Computed values

| Formula | Symmetry | Case | Method | Remark | Result | lab value |
|---|---|---|---|---|---|---|
| Pt3Ag2 | P-3m1 | Ir substituting for Pt (next to 3 Ag and 9 Pt), 1 in 21 | DFT-r2SCAN | - | DOS within ~0.4 eV of EF 0.760 states/eV per atom | - |
| Mn2Pd4MgBi | C2/m | - | DFT-r2SCAN | - | volume per atom 16.6 Å^3/atom | - |
| TiMnIrGe(110) slab | F4̄3m | slab thickness = 10.5 Å | DFT-PBEsol | - | avg. NN distance rNN 2.524 Å; distance between the top and bottom atomic planes of the slab 8.777 Å; separation of the closest pair of atoms 2.477 Å | - |
| zincblende InAs | F4̄3m | Hf replacing In (HfIn), 1/27 substitution | DFT (LDA) | doubtful: it includes the strain energy of another functional's geometry | substitution energy E_sub 0.32 eV | - |
| Mn₆CN₂(112̄0) slab | P3̄1m | slab thickness = 9.4 Å | DFT-PBEsol | - | DOS within ~0.2 eV of EF 0.918 states/eV per atom; spin polarisation of the electronic states near the Fermi level 3.54 %; largest atomic spin magnetic moment 2.717 μ_B | - |
| LaC₈(101̄1) slab | P6/mmm | slab thickness = 6.3 Å | DFT-PBEsol | - | DOS within ~0.2 eV of EF 0.169 states/eV per atom | - |
| Hf₂Ti₃Rh | R3̄m | neutral Rh vacancy (VRh), supercell of 24 atoms | DFT-HSE06 | - | DOS within ~0.4 eV of EF 0.952 states/eV per atom | - |
| Ca₃Ni₂Ga₃(010) slab | C2/m | slab thickness = 4.1 Å | DFT-HSE06 | - | WF 2.43 eV | - |
| YScCS | R3m | N replacing C (NC), 1/13 substitution | DFT (LDA) | doubtful: it includes the strain energy of another functional's geometry | substitution energy E_sub -3.79 eV | - |
| La₅AgIn₄ | P4/mmm | - | DFT-HSE06 | doubtful: it includes the strain energy of another functional's geometry | heat of formation -0.56 eV/atom | - |
| Cs3Y3Zn3BiSe8 | P1 | close pair | PET-MAD-S 1.6 (machine-learned potential) | - | E_int of the pair (< 0 for attraction) -0.849 eV | - |
| Ba₃MgFe₂O₉ | P3̄m1 | Ru replacing Fe (RuFe), 1/6 substitution | MGGAC | - | total spin moment per cell 0.005 μ_B; largest atomic spin magnetic moment 2.503 μ_B | - |
| BaLaAu₄(112̄0) slab | P6/mmm | slab thickness = 7.1 Å | SOGGA | doubtful: it includes the strain energy of another functional's geometry | surface energy per unit area 0.95 J/m2 | - |
| RbGdTe₄(100) slab | P4/nbm | slab thickness = 13.5 Å | HSEsol | - | net spin moment 1.17 μB per atom | - |
| Pt₃Ni₂CuAl₉ | P3m1 | Au replacing Pt (AuPt) (site 1 of 3), 1/9 substitution | DFT-r2SCAN | - | DOS within ~0.4 eV of EF 0.188 states/eV per atom | - |
| LaPd₄Se₂ | P4₂/mnm | K replacing La (KLa), 1/4 substitution | optB88-vdW | - | DOS within ~0.4 eV of EF 0.569 states/eV per atom | - |
| ZrPd₂O₆ | P3̄1m | Ir replacing Pd (IrPd), 1/6 substitution | DFT-r2SCAN | - | total spin moment per cell 1 μ_B; largest atomic spin magnetic moment 0.523 μ_B | - |
| CsIO₃ | Pmn2₁ | - | SOGGA | - | calculated band-gap energy 2.59 eV | CsIO3 (R3m): band gap 4.2 eV (powder) |
| Pt3Ni | Pmmm | (110) surface, 8.8 Å film | PET-OMat-S (machine-learned potential) | - | surface energy per unit area 1.58 J/m2 | - |
| Li₂NbVSe₄(112̄0) slab | P6̄m2 | slab thickness = 5.1 Å | DFT-HSE06 | - | electron affinity 4.49 eV | - |
| CaPd₄Au₈ | C2/m | - | HSEsol | - | DOS within ~0.4 eV of EF 0.258 states/eV per atom | - |
| CaMgLa₂(110) slab | P4/mmm | slab thickness = 14.1 Å | DFT-HSE06 | - | DOS within ~0.2 eV of EF 0.670 states/eV per atom | - |
| SrMgGaGe₂(100) slab | I4̄m2 | slab thickness = 4.3 Å | DFT-HSE06 | - | calculated band-gap energy 0.00 eV | - |
| Y₆ZnGeN₈ | P4̄2m | neutral N vacancy (VN) (next to 1 Ge), supercell of 32 atoms | DFT-r2SCAN | - | total spin moment per cell 1 μ_B; largest atomic spin magnetic moment 0.071 μ_B | - |